DFT results

When Li₆BiSb (P4/mmm) (1:1 superlattice) is calculated with PET-MAD-S 1.6 (machine-learned potential), the volume is 18.1 Å³/atom.
When BeZnSeTe (R3m) is calculated with mBEEF, the volume is 22.8 Å³/atom.
When ZrRhNiIn (F4̄3m) is calculated with r²SCAN+rVV10, the volume is 16.1 Å³/atom.
When cubic AlP is calculated with GFN1-xTB (tight binding), the volume is 21.5 Å³/atom.
When Si₂SO₃ (C2) is calculated with DFT (PBEsol), the volume is 16.7 Å³/atom.
We ran HSE06 hybrid DFT on Cr₂AlC (C2/m) (remark: doubtful) and found that its volume is 12.7 Å³/atom.
When ordered Mg₀.₅Zn₀.₅O (Pmmn) (pressure: 4 GPa) is calculated with r2SCAN meta-GGA, the volume is 9.3 Å³/atom.
When HfZr₂Co₆Sn₃ (Immm) is calculated with r²SCAN+rVV10, the volume is 15.1 Å³/atom.
When ZrAu₃ (P6₃/mmc) is calculated with DFT (PBEsol), the volume is 18.0 Å³/atom.
When Ir₅RhSi₄ (C2/m) is calculated with r2SCAN meta-GGA, the volume is 14.0 Å³/atom.
When LaTaSbO (P4/nmm) is calculated with HSE06 hybrid DFT, the volume is 21.3 Å³/atom.
We ran HSE12 on SrPd2SiP (I4mm) and found that its volume is 17.8 Å³/atom.
When Hf₂VSi₂Ge (Cmmm) is calculated with r2SCAN meta-GGA, the volume is 16.2 Å³/atom.
When InAs (P4/nmm) is calculated with r²SCAN+D3(BJ), the volume is 24.1 Å³/atom. As measured, InAs (F-43m) has a volume of 27.79 Å³/atom (diffraction).
We ran MACE-MPA-0 (machine-learned potential) on NbVW (P3m1) and found that its volume is 15.9 Å³/atom.
When Y₂Na₂S₂TeSe (Amm2) is calculated with DFT (PBEsol), the volume is 24.5 Å³/atom.
We ran vdW-DF-C09 on TaIrTiAl (F4̄3m) (remark: not the ground state) and found that its volume is 15.5 Å³/atom.
When ordered Ga₀.₂Al₀.₈N (Imm2) (+1% uniaxial strain parallel to [100]) is calculated with r2SCAN meta-GGA, the volume is 10.7 Å³/atom.
When LaO₂ (Amm2) is calculated with HSE06 hybrid DFT, the volume is 15.5 Å³/atom.
When Ti₂Cu₃Ga (R3̄m) is calculated with r²SCAN+D3(BJ)-ATM, the volume is 13.7 Å³/atom.
When Fe₂Co (C2/m) is calculated with HSE06 hybrid DFT, the volume is 12.0 Å³/atom.
When HfZr₂VN₄ (P6̄m2) is calculated with PET-MAD-S 1.6 (machine-learned potential), the volume is 11.0 Å³/atom.
We ran DFT (PBEsol) on Y₂Zn₂Al₄SiGe (Amm2) and found that its volume is 18.0 Å³/atom.
We ran CHGNet 0.3.0+D3(BJ) (machine-learned potential) on Sr₂AsI (R3̄m) (+3% uniaxial strain parallel to [11̄00]) and found that its volume is 34.0 Å³/atom.